Calculated properties

WC-type niobium nitride by r2SCAN meta-GGA → bulk modulus B 332 GPa [experimental value: NbN (hexagonal epsilon-NbN, P63/mmc): bulk modulus 373.3 GPa (ceramic, 300 K, ultrasonic interferometry)]
Cs2LiBiO3 in P213, temperature: 300 by r2SCAN meta-GGA → r2SCAN Boltzmann-transport lattice thermal conductivity κ_l along the best-conducting direction at 300 K 0.81 W/m-K, average LTC at 300 K excluding isotope scattering, from r2SCAN Boltzmann transport calculations 0.81 W/m-K, four-phonon (4ph) share of scattering among the phonons responsible for heat transport at 300 K from the Peierls–Boltzmann equation in r2SCAN 13.0 %, phonon mean free path at 50% cumulative lattice thermal conductivity at 300 K (BTE, r2SCAN) 24.3 nm, κ_ph,a (300 K, r2SCAN BTE) 0.81 W/m-K, κ_ph(300 K) parallel to b from the Peierls–Boltzmann equation at the r²SCAN level 0.81 W/m-K
LiZnAlS3 in Cc by r2SCAN meta-GGA → bulk modulus B 56 GPa
nitrosonium hexafluorophosphate in P1, no. 1 by r²SCAN+rVV10 → density 2.85 g/cm³, energy above the lowest-energy combination of other phases -46 meV atom⁻¹, cohesive energy per atom 3.98 eV per atom
ordered In0.5Al0.5P in I-42d, no. 122, temperature: 300 by r²SCAN+rVV10 → r2SCAN Boltzmann-transport lattice thermal conductivity κ_l along the best-conducting direction at 300 K 28.61 W/m-K, average LTC at 300 K excluding isotope scattering, from r2SCAN Boltzmann transport calculations 28.47 W/m-K, four-phonon (4ph) share of scattering among the phonons responsible for heat transport at 300 K from the Peierls–Boltzmann equation in r2SCAN 8.0 %, phonon mean free path at 50% cumulative lattice thermal conductivity at 300 K (BTE, r2SCAN) 853.5 nm, κ_ph,a (300 K, r2SCAN BTE) 28.33 W/m-K, κ_ph(300 K) parallel to b from the Peierls–Boltzmann equation at the r²SCAN level 28.33 W/m-K
VO in Pmmn, temperature: 300 by Boltzmann equation in the hybrid HSE06 (remark: without scattering by spins) → mean phonon thermal conductivity at 300 K from Boltzmann transport with the HSE06 hybrid functional 54.99 W/m-K, HSE06 Boltzmann-transport lattice thermal conductivity κ_l along the poorest-conducting direction at 300 K 46.56 W/m-K, max-to-min anisotropy ratio of the phonon thermal conductivity at 300 K from HSE06 BTE calculations 1.40
ZnGe2Se in Pmn21 by G0W0 with spin-orbit coupling → computed E_gap 1.21 eV
Ac3BaC8Co3Ni in P41, no. 76, temperature: 600, bands: hse06, carriers: electrons, doping: 19 by phonons at Γ and the response to a field (r²SCAN+rVV10) → zero-frequency dielectric constant ε(0) given to AMSET 31.5, effective energy of the polar optical phonons 25 meV
C4OsSc3 in Immm, no. 71 by r²SCAN+rVV10 → bulk modulus B 207 GPa
Cu2LiMn6Te9 in P3m1, no. 156 by r2SCAN meta-GGA → E_form -0.46 eV per atom
AsBiO2S in P21/c, no. 14, (010) surface plane by r²SCAN+D4 → IP 5.67 eV
CoKMn2O6 in P-31m, no. 162 by r²SCAN+U → density 3.77 g/cm³, energy above the lowest-energy combination of other phases -55 meV atom⁻¹
Ag2LiS4Sb in I-42m, no. 121 by DD-r²SCANH with spin-orbit coupling → computed E_gap 1.85 eV
BiScSe in P4/nmm, no. 129 by r²SCAN+rVV10 → net magnetic moment μ 0.00 Bohr magnetons per atom
titanium dioxide in P42/nmc, no. 137 by r2SCAN meta-GGA → cell volume per atom 9.8 A^3/atom [experimental value: TiO2 (P42/mnm): volume 10.41 Å³/atom (diffraction)]
S2Se16 in P-1, no. 2 by r2SCAN meta-GGA → net magnetic moment μ 0.00 Bohr magnetons per atom
B5CMg3 in R32, no. 155 by r2SCAN meta-GGA → ρ_ph(300 K) along the best-conducting direction (r2SCAN, SOC-corrected where applicable) 3.61 μΩ·cm
ferric titanate in P-1, no. 2 by r²SCAN+U → density 4.74 g/cm³, energy above the lowest-energy combination of other phases 35 meV atom⁻¹ [experimental value: Fe2TiO5 (pseudobrookite, Cmcm): density 4.36 g/cm³ (from X-ray cell)]
ordered Ga0.25Al0.75N in R3m, no. 160, temperature: 300, grain: 20 by HSE06 hybrid DFT → lattice thermal conductivity along the c axis at 300 K (BTE, HSE06) 64.66 W/m-K
Be19CrO20 in P42/mmc, no. 131 by r²SCAN+U → shear modulus μ 151 GPa, Young's modulus of elasticity 369 GPa
CCaO3Y3 in Pm-3m, no. 221 by r2SCAN meta-GGA → energy width ΔE of the transparent range above the lowest plasmon resonance 0.00 eV, width of the spectral range with hyperbolic behavior 0.00 eV, C* (CIE L*C*h) 5, L* value 51, a* (redness/greenness) -5, CIELAB b* 2
Hf2O in Pnnm, no. 58 by r2SCAN meta-GGA → density 13.55 g/cm³, energy above the lowest-energy combination of other phases 51 meV atom⁻¹, cohesive energy per atom 7.07 eV per atom, total density of states (TDOS) at E_F 0.25 per eV per atom
B2GaO6V in R-3, no. 148, temperature: 300 by Boltzmann equation in r²SCAN (remark: without scattering by spins) → average lattice thermal conductivity at 300 K (r2SCAN) 18.3 W/m-K, lowest directional κ_L at 300 K (r2SCAN, phonon BTE) 17.36 W/m-K, highest-to-lowest directional ratio of lattice thermal conductivity κ_l at 300 K obtained by solving the BTE with r2SCAN force constants 1.08
C2NbY2 in P-3m1, no. 164, (0001) surface plane by r²SCAN+rVV10 → electron work function 4.18 eV